DFT results

- orthorhombic titanium(II) selenide (TiSe) (Pnma): r2SCAN distance from selenium to the furthest atom in its first coordination sphere 2.789 Å
- orthorhombic GeSnC (F222): PET-OMat-S (machine-learned potential) total energy with respect to the I41md-ordered phase 1.893 meV/atom
- orthorhombic CoPt₂Cu₃ (Pmmm), +1.5% isotropic strain within the (001) plane: PET-OMat-S (machine-learned potential) volume per atom 13 Å³/atom
- hexagonal MnNiGe (P6₃/mmc): LDA ΔHf -0.2 eV atom⁻¹
- MgMoN2 (P63/mmc), +0.5% uniaxial strain along [11-20]: GLLB-SC hole effective mass (harmonic mean over directions) 0.448 m_e
- rhombohedral Zr₅C₄O (R3̄m): optB88-vdW calculated band gap 0.0 eV
- trigonal WMo₂S₂Te₄ (P3m1): PET-OMAD-S+D3(BJ) (machine-learned potential) ΔHf -0.4 eV atom⁻¹
- trigonal In₆N₄PAs (P3m1), +2% isotropic strain within the (0001) plane: PET-OMAD-S (machine-learned potential) volume per atom 19 Å³/atom
- monoclinic Ag₅SbS₄ (C2/m): PBEsol calculated band gap 0.0 eV [measured: Ag5SbS4 (stephanite, Cmc21): band gap 1.62 eV (powder, diffuse reflectance spectroscopy)]
- trigonal AlSiO₃ (P3̄1m): PBEsol hole effective mass (harmonic mean over directions) 0.815 m_e, G_Hill 89.02 GPa, modulus of elasticity (Hill average) 224.5 GPa, C11 358.0 GPa, C12 95.83 GPa
- CrB-type manganese monoboride, -1.6% isotropic strain within the (010) plane: HISS density of states N(E) averaged over approximately EF ± 0.2 eV 0.225 states/eV per atom, spin polarisation in the vicinity of the Fermi level -10.37 %, maximum local spin moment 2.806 μB
- rocksalt yttrium(III) nitride (Fm3̄m), -0.8% isotropic strain within the (110) plane: MACE-MPA-0+D3(BJ) (machine-learned potential) lowest Γ-point phonon frequency excluding acoustic modes (imaginary reported as negative) 225.0 cm⁻¹
- NaBiS2 (R-3m): PET-OMat-S (machine-learned potential) ΔHf -0.7 eV atom⁻¹
- NaYO2 (P63/mmc), at 10 GPa: PET-MAD-S 1.6 (machine-learned potential) G_Hill 57.35 GPa, modulus of elasticity (Hill average) 148.8 GPa, C11 273.6 GPa, C12 79.69 GPa, C13 55.90 GPa, C33 193.1 GPa
- rhombohedral ScSiSe₃ (R3̄), +4.5% isotropic strain within the (0001) plane: HSE06+D3 calculated smallest direct gap 2.261 eV, E_strain 35.46 meV/atom, avg. in-plane stress (+ = tension) 4.868 GPa
- Ni4Pd3 (I4/mmm): LDA total magnetic moment per atom 0.5 μ_B/atom
- triclinic C₁₆H₄Cl₄N₄ (P1̄): SG4 calculated smallest direct gap 1.661 eV
- orthorhombic Sr₂Mg₂SiGe (Pmc2₁), same cell size and shape as Ba₂Mg₂SiGe: HSE06 optical absorption threshold at 10 per micron 1.435 eV, reflectivity at 589 nm 53.42 %, refractive index at a wavelength of 589 nm 4.904, 589 nm extinction coefficient 2.693, refractive index at a wavelength of 193 nm 0.699, 193 nm extinction coefficient 1.694
- rhombohedral KTlInTiCl₆ (R3), +1% isotropic strain within the (112̄0) plane: HSE06 c lattice constant 17.66 Å, density 3.284 g/cc, mean NN distance 2.664 Å, minimum distance from K to its nearest neighbors 3.200 Å, distance from potassium to the furthest atom in its first coordination sphere 3.305 Å, strain along the (112̄0) plane normal -1.001 %
- tetragonal Ti₈GaN₄ (I4/m): SCAN+rVV10 density of states N(E) averaged over approximately EF ± 0.4 eV 0.514 states/eV per atom
- tetragonal Sc₄In₃N₇ (I4/mmm), I4/mmm-ordered, unlike-pair fraction 38%: PBEsol volume per atom 12 Å³/atom
- monoclinic TiSeS₄ (P2/m), -3.6% isotropic strain within the (100) plane: r2SCAN+D3(BJ) optical absorption threshold at 10 per micron 1.130 eV, reflectivity at 589 nm 35.87 %, refractive index at a wavelength of 589 nm 2.993, 589 nm extinction coefficient 1.650, refractive index at a wavelength of 193 nm 0.961, 193 nm extinction coefficient 2.190
- rhombohedral MgBe₄SSe₄ (R3m), biaxially strained by +3% in the (101̄0) plane, cell otherwise fixed: r2SCAN hole effective mass (harmonic mean over directions) 0.626 m_e, E_strain 17.74 meV/atom, avg. in-plane stress (+ = tension) 4.927 GPa
- rhombohedral RaMoF₆ (R3̄m): PBEsol volume per atom 15 Å³/atom